Computed values

When VTaNbC3 in Imm2 is calculated with PET-MAD-S 1.6 (machine-learned potential), the bulk elastic modulus is 235 GPa.
When cadmium telluride is calculated with PET-MAD-S 1.6 (machine-learned potential), the bulk elastic modulus is 37 GPa. Measurements on CdTe (F-43m) find a bulk modulus of 42 GPa (zincblende, powder, high-pressure XRD).
We ran MACE-MPA-0 (machine-learned potential) on orthorhombic Ta₂NbGe₆ (tantalum niobium germanide) in C222, orthorhombic and found that its bulk elastic modulus is 185 GPa.
We ran PET-OMAD-S+D3(BJ) (machine-learned potential) on monoclinic HfZrSn₂S₈ (hafnium zirconium tin sulfide) in Pm, monoclinic and found that its bulk elastic modulus is 45 GPa.